Calculated properties

Task: estimate the r²SCAN result for V_{Ge}× in ordered Ge0.5Sn0.25Si0.25O2 in Immm, No. 71 (simulation box of 36 atoms).
Answer: net spin moment of the cell 3.996 μB and largest spin moment on one atom 0.486 μB

Q: What does GGA-PBE give for Cd_{Tl} in MgTlH3 in Pm-3m, No. 221 (on 1 of 8 sublattice sites)?
A: The lattice constant a is 4.017 Å, the mean distance from the doped site to its 12 nearest neighbours is 2.815 Å and the change in volume per atom is -1.624 %.

Q: What does LDA give for a 2D sheet of ordered Zn0.75Cd0.25Cl2 in R-3m, No. 166 (number of layers: 2)?
A: The computed smallest direct gap is 4.370 eV.

Q: What does optB86b-vdW give for the (100) surface of Nb2CN in Imm2 (9.0 Å film) (remark: doubtful: it includes the strain energy of another functional's geometry)?
A: The surface energy is 3.1 J/m2.

Q: What does GFN1-xTB (tight binding) give for ordered Si0.5Ge0.5C in P-4m2, No. 115?
A: The computed widest gap near the Fermi level is 2.149 eV and the computed gap between filled and empty levels is 2.149 eV.

Q: What does HSE06 give for Se_{Te}× (next to 1 Se and 1 Te) in TeSe in P2, No. 3 (simulation box of 24 atoms)?
A: The computed widest gap near the Fermi level is 0.704 eV and the computed gap between filled and empty levels is 0.704 eV.
Experimentally, undoped Se0.5Te0.5 (alloy, P3121) has an optical gap of 0.75 eV (approximate, nominal composition, optical absorption).

Q: What does r²SCAN give for TaW2 in P-3m1 (remark: doubtful: it includes the strain energy of another functional's geometry)?
A: The formation energy is -0.1 eV/atom.

Task: estimate the PET-OMat-S (machine-learned potential) result for the (10-10) Mo3CrN4 surface in P-3m1, No. 164 (slab thickness = 9.8 Å).
Answer: surface energy 1.7 J/m2

Q: What does LDA give for Sb_{Ge} in a sheet of Al2GeI2 (on 1 of 7 sublattice sites)?
A: The density of states within about 0.4 eV of the Fermi level is 0.235 states/eV per atom.

Task: estimate the GGA-PBE result for La_{Zr} in Mg2Zr3O8 in P63mc, No. 186 (on 1 of 6 sublattice sites).
Answer: lattice constant a 6.547 Å, lattice constant c 9.228 Å, mean distance from the doped site to its 6 nearest neighbours 2.384 Å and change in volume per atom 0.876 %

Task: estimate the GGA-PBE result for the (11-20) hcp Pt surface in P63/mmc, No. 194 (slab thickness = 4.1 Å).
Answer: mean distance to the nearest neighbour 2.614 Å, distance between the film's outermost nuclei 2.573 Å and shortest distance between two atoms 2.573 Å

Q: What does HSE06 give for the (100) Pb2SnSe3 surface in I4/mmm, No. 139 (slab thickness = 8.6 Å)?
A: The computed smallest direct gap is 1.459 eV.
When Pb2SnSe3 (alloy, Fm-3m) is measured, the band gap is 0.1 eV (film, doped, 2 K, infrared Landau-level magneto-spectroscopy).

Q: What does LDA give for Sc2CuAg in Fm-3m?
A: The volume is 17 Å³/atom.

Task: estimate the HSE06 result for V_{Si}× (site 2 of 4) in Si in C2/m, No. 12 (simulation box of 48 atoms) (remark: doubtful).
Answer: net spin moment of the cell 2 μB

Q: What does r²SCAN give for the (010) NiCu2 surface in Immm, No. 71 (slab thickness = 3.5 Å)?
A: The work function is 4.9 eV.

Task: estimate the GGA-PBEsol result for Be2MgZn2O5 in Cm, No. 8.
Answer: electron effective mass 0.35 m_e

Q: What does rev-vdW-DF2 give for a 2D sheet of Bi3SbTe6 in Pm, No. 6 (number of layers: 2) (remark: doubtful)?
A: The ionization potential is 5.1 eV.

Q: What does LDA give for a 2D sheet of ScAgBr4 in P2/m, No. 10 (number of layers: 2)?
A: The electron affinity is 5.0 eV.

Task: estimate the GGA-PBEsol result for FeCo2Ni3 in P4mm, No. 99.
Answer: magnetic moment 1.3 μB/atom

Q: What does r2SCAN+D3(BJ) give for Sb_{Mo} in 2H-MoSe2 (on 1 of 8 sublattice sites)?
A: The net spin moment of the cell is 1.001 μB and the largest spin moment on one atom is 0.297 μB.

Task: estimate the GGA-PBEsol result for the (111) cubic CdF2 surface (slab thickness = 9.3 Å).
Answer: ionization potential 8.3 eV
As measured, CdF2 (Fm-3m) has an ionisation energy of 11.7 eV (photoemission threshold, UPS).

Q: What does GGA-PBE give for the (110) MoSi2-type Ti2Pd surface (slab thickness = 6.6 Å)?
A: The surface energy is 2.0 J/m2.

Q: What does LAK give for Cl_{O} in rutile (TiO2) (on 1 of 16 sublattice sites) (remark: doubtful: it includes the strain energy of another functional's geometry)?
A: The substitution energy is 3.5 eV.

Task: estimate the LDA result for SnGePCl in Pmn21.
Answer: electron effective mass 0.35 m_e